Calculated properties

According to PBE+D3(BJ), ordered GeS0.2Se1.8 (P3m1, no. 156) has a volume of 22 Å³ per atom.

According to PBEsol, Li2CuN (P3m1, no. 156) (+4.5% uniaxial strain along [11-20]) has a volume of 11 Å³ per atom.

According to r2SCAN, CoPt2NiSi4 (Pm, no. 6) has a volume of 13 Å³ per atom.

Experiment gives InP (F-43m) a volume of 25.41 Å³/atom (diffraction). According to PBE, WZ indium phosphide has a volume of 26 Å³ per atom.

According to MACE-MPA-0+D3(BJ) (machine-learned potential), Hf3SnO8 (Pmm2) has a volume of 11 Å³ per atom.

At the PBE+U level, Mg8FeCoO10 (Cm) shows a volume of 12 Å³ per atom.

When PbTiO3 (P4mm) at ambient pressure is measured, the volume is 12.67 Å³/atom (158 K, diffraction). According to PBE, cubic perovskite lead titanate (at 3 GPa) has a volume of 12 Å³ per atom.

According to revTPSS, Mg2PdZn (P4/mmm, no. 123) (+0.5% uniaxial strain along [001]) has a volume of 16 Å³ per atom.

According to EAM (force field), FePd3Cu3Al (P-4m2, no. 115) has a volume of 14 Å³ per atom.

At the PBE level, BaSrTi2O6 (I4mm) shows a volume of 13 Å³ per atom.

At the PBE+U level, K3CuCrO4 (Cmcm) shows a volume of 18 Å³ per atom.

As measured, AgAlTe2 (I-42d) has a volume of 29.31 Å³/atom (diffraction). According to r²SCAN+D3(BJ)-ATM, silver aluminum telluride (Amm2, no. 38) has a volume of 27 Å³ per atom.